Calculated properties

Calculations on MnPtCo6 in P4/mmm with revPBE (remark: not the ground state) yield a D(E) averaged from about 0.2 eV below to about 0.2 eV above EF of 1.479 states/eV per atom, an electron spin polarization in an energy window around EF of -24.55 % and a maximum atom-resolved spin moment of 2.331 μB.

Calculations on Li2GaAlGe2 in Ima2 with DFT-PBE yield an atomic volume of 18.3 Å³/atom.

With PBE+D3(BJ), we obtain for BiAs3Se2Te4 in Cm (on the lattice of BiSb3Se2Te4) (remark: doubtful: the cells may differ in a second way, such as a distortion that only some of them made, so their differences needn't come from the stated change) an average distance from each atom to its closest neighbor of 2.832 angstrom and an As-site bond length averaged over the 6 nearest neighbours of 2.929 angstrom.

Calculations on HfWO4 in Pc with DFT-PBEsol yield a D(E) averaged from about 0.4 eV below to about 0.4 eV above EF of 0.338 states/eV per atom.

With DFT (LDA), we obtain for HfTaVTe6 in P3m1 (remark: doubtful: it includes the strain energy of another functional's geometry) a ΔEf of -0.46 eV per atom.

With SevenNet-l3i5 (machine-learned potential), we obtain for TaSbO5 in Pm (-4.5% biaxial strain in the (001) plane, other dimensions held) (remark: doubtful) an E(ε) − E(0) of 64.47 meV/atom and a half-trace of the in-plane stress tensor (compression negative) of -13.66 GPa.

Calculations on TiN (same cell size and shape as ZrN) with AM05 yield a D(E) averaged from about 0.2 eV below to about 0.2 eV above EF of 0.574 states/eV per atom and an average Fermi velocity of 5.592 10⁵ m/s.

With HSE06@PBE, we obtain for ZrSnS2Se2 in #156 (+2% strain along the [1-100] axis, no transverse cell relaxation) a calculated band gap of 1.29 eV.

Calculations on PbSn4Se5 in #139 (-1.2% strain applied along the [100] axis) with PET-OMAD-S (machine-learned potential) yield an E(ε) − E(0) of 0.388 meV/atom and a stress along the uniaxial loading direction (positive for tension) of -0.407 GPa.

Calculations on Au4Ag5Sn3 in #156 with MACE-MPA-0 (machine-learned potential) yield a ΔEf of -0.04 eV per atom.

With DFT-r2SCAN, we obtain for ordered W0.5Mo0.5N in #25 (+1% strain applied along the [100] axis) a longest N–X distance (X = first-shell neighbor) of 2.228 angstrom and an avg. transverse strain εT of -0.228 %.

With DFT-PBEsol, we obtain for MnRu3 in #166 (same cell size and shape as MnFe3) an average distance from each atom to its closest neighbor of 2.389 angstrom and a Ru-site bond length averaged over the 8 nearest neighbours of 2.406 angstrom.

Calculations on LuRuB in P-62m with DFT-PBE yield a D(E) averaged from about 0.2 eV below to about 0.2 eV above EF of 0.736 states/eV per atom.

Calculations on Li4SbVO6 in #5 with DFT-PBE yield a net spin moment of 0.17 μB per atom.

Calculations on Ag3Mn2FeO6 in P-3m1 with DFT-r2SCAN yield a net spin moment of 0.00 μB per atom.

Calculations on K2CdF2I2 in #123 with r2SCAN+rVV10 yield an electron band mass of 0.39 mₑ.

Calculations on Ba2MgCrO6 in #123 with LDA+U yield a D(E) averaged from about 0.2 eV below to about 0.2 eV above EF of 0.382 states/eV per atom.

Calculations on a freestanding sheet of ordered TiS1.5Se0.5 (ε = +2% along the shortest lattice translation, zero transverse strain) with revPBE yield a calculated Eg^dir of 0.695 eV.

Calculations on In2GaAl3N6 in #8 with DFT-PBEsol (remark: doubtful: it includes the strain energy of another functional's geometry) yield a ΔEf of -0.80 eV per atom.

Calculations on tetragonal HfO2 (5 GPa) with DFT-PBE (remark: without LO-TO splitting) yield a maximum zone-center phonon frequency (no LO-TO splitting) of 674 cm-1. When HfO2 (P21/c) at ambient pressure is measured, the highest zone-centre phonon is 773 cm⁻¹ (Raman scattering).

Calculations on RbAu3O2 in P-3m1 with DFT-PBE yield a C44 of 0.93 GPa.

Calculations on AuGaTe2 in #65 (P4/mmm chemical order, 67% hetero-pairs) with DFT-PBE (remark: doubtful: the k-mesh, or the interpolation on it, may be too coarse) yield a D(E) averaged from about 0.4 eV below to about 0.4 eV above EF of 0.484 states/eV per atom.

With DFT-r2SCAN, we obtain for NiBr2 in #166 (remark: doubtful) an electron band mass of 1.40 mₑ.

Calculations on ordered W0.75Mo0.25Te2 in #187 (+2.4% strain along the [11-20] axis, no transverse cell relaxation) with HSE06@PBE yield a calculated Eg^dir of 1.333 eV.

Calculations on YRu3Si2 in #191 (biaxially strained by -3% in the (0001) plane) with DFT-PBEsol yield an atomic volume of 15.3 Å³/atom.

With DFT (LDA), we obtain for NaCdP in #186 a compression modulus of 36 GPa.

Calculations on Fe in #225 with RPBE yield an atomic volume of 10.5 Å³/atom. As measured, Fe (Im-3m) has a volume of 11.78 Å³/atom (diffraction).

Calculations on ScTaO4 in #7 with DFT-PBEsol yield a calculated band gap of 3.03 eV.

Calculations on MgGe2WO5 in #156 with DFT (LDA) (remark: doubtful) yield a D(E) averaged from about 0.2 eV below to about 0.2 eV above EF of 0.306 states/eV per atom.

With MS2, we obtain for CuSeS in #29 a D(E) averaged from about 0.4 eV below to about 0.4 eV above EF of 0.579 states/eV per atom.

Calculations on CaCdGeP2 in #186 with SevenNet-l3i5 (machine-learned potential) yield a lowest zone-centre optic mode frequency (negative when imaginary) of 21.08 cm-1.

With PW91, we obtain for Zr2CN in R-3m (+1% biaxial strain in the (0001) plane) a D(E) averaged from about 0.2 eV below to about 0.2 eV above EF of 0.258 states/eV per atom and an average Fermi velocity of 8.019 10⁵ m/s.